HSE run on ordered AlP₀.₁₂₅As₀.₈₇₅ in #146, neutral As on the Al site (site 4 of 4), 64-atom supercell, referenced to the pure elements (remark: doubtful: it includes the strain energy of another functional's geometry) finished: formation energy = 1.84 eV
r²SCAN run on LaMn₃Ge₂ in #194 finished: calculated bandgap = 0.00 eV
HSE run on Sr6SeTe5 in C2/m finished: a = 8.119 Å, cell length b = 14.06 Å, unit cell dimension c = 8.116 Å, calculated density = 4.724 g/cm³, average nearest-neighbor distance = 3.260 Å, lattice angle β of the conventional cell = 109.5 °
r2SCAN+D3(BJ) run on ZrS3 in P21/m, sheet, 2 layers finished: VBM depth below vacuum = 6.26 eV
r2SCAN-L run on (110)-oriented WNi₃Zn₂ surface in #123, t_film = 7.5 Å finished: work function φ = 4.60 eV
GGA-PBEsol run on (110)-oriented BaSr₄Ca₈ surface in #12, t_film = 10.3 Å finished: work function φ = 2.65 eV
HSE run on wurtzite-kesterite CZSiS finished: calculated largest gap near E_F = 3.092 eV, calculated E_LUMO − E_HOMO = 3.092 eV [measured: Cu2ZnSiS4 (phase not stated): optical gap 3.25 eV (300 K, unpolarized light, optical absorption)]
r²SCAN run on (010)-oriented Be₂HgZnS₄ surface in #8, t_film = 5.5 Å finished: E_vac − E_CBM = 3.71 eV
HISS run on (11-20)-oriented RbY₂TlS₄ surface in #187, t_film = 4.0 Å finished: calculated bandgap = 4.09 eV
DD-RSH-CAM run on Mg₂Zn₄S₃Se₃ in #8, neutral S on the Se site (next to 4 Zn), calculated in a cell of 48 atoms finished: calculated largest gap near E_F = 3.459 eV, calculated E_LUMO − E_HOMO = 3.459 eV
HSE run on antifluorite Mg2Ge in Fm-3m finished: calculated largest gap near E_F = 0.572 eV, calculated E_LUMO − E_HOMO = 0.572 eV [measured: band gap 0.57 eV (optical indirect gap)]
HSE run on (010)-oriented double perovskite MgLa₂ZrO₆ surface, t_film = 8.6 Å finished: average nearest-neighbor distance = 2.097 Å, film thickness t from the outermost nuclear positions = 7.614 Å, shortest interatomic contact = 1.962 Å